With r2SCAN, we obtain for trigonal CsAg3S2 (P-3m1) a formation energy of -0.53 eV atom⁻¹.
With r2SCAN, we obtain for CeFe2AsN (Cmcm) a formation energy of -0.81 eV atom⁻¹.
With r²SCAN+rVV10, we obtain for hexagonal B2O3 (P63/mcm) (spin polarisation off) a formation energy of -2.52 eV atom⁻¹. Experiment gives B2O3 (amorphous, vitreous) a formation enthalpy of -1252.2 kJ/mol (298 K).
With r2SCAN, we obtain for Zr4Cu3 (R-3m) a formation energy of -0.03 eV atom⁻¹.
With r²SCAN+U, we obtain for tetragonal Ni8O9 (I4/mmm) a formation energy of -1.09 eV atom⁻¹.
With PBE, we obtain for triclinic NaGd2F7 (P-1) a formation energy of -3.77 eV atom⁻¹.
Calculations on orthorhombic TlMn2Cr2O8 (Cmcm) with r²SCAN+rVV10 yield a formation energy of -2.00 eV atom⁻¹.
Calculations on cubic LiCoGa2 (Fm-3m) with r2SCAN yield a formation energy of -0.23 eV atom⁻¹.
With r2SCAN, we obtain for cubic BaH2 (Fm-3m) a formation energy of -0.60 eV atom⁻¹. In the lab, BaH2 (distorted PbCl2 type, Pnma) shows a formation enthalpy of -40.9 kcal/mol.
With r²SCAN+rVV10, we obtain for tetragonal K2ReI6 (P4/mnc) a formation energy of -0.79 eV atom⁻¹.
Calculations on hexagonal ThGa2 (P6/mmm) with r2SCAN yield a formation energy of -0.73 eV atom⁻¹. When ThGa2 (I41/amd) is measured, the formation enthalpy is -165.3 kJ/mol (298.15 K, high-temperature gallium solution calorimetry).
Calculations on hexagonal ordered Cs0.5K0.5 (P-6m2) with PBE yield a formation energy of 0.02 eV atom⁻¹.
With r2SCAN, we obtain for orthorhombic CaLaFe2O6 (Pmn21) a formation energy of -2.53 eV atom⁻¹.
Calculations on cubic SrSnO3 (Pm-3m) with r2SCAN yield a formation energy of -2.45 eV atom⁻¹.
Calculations on cubic K2ZnF4 (Fd-3m) with r2SCAN yield a formation energy of -2.76 eV atom⁻¹.
Calculations on trigonal SrGeTeO6 (P312) with r2SCAN yield a formation energy of -1.97 eV atom⁻¹.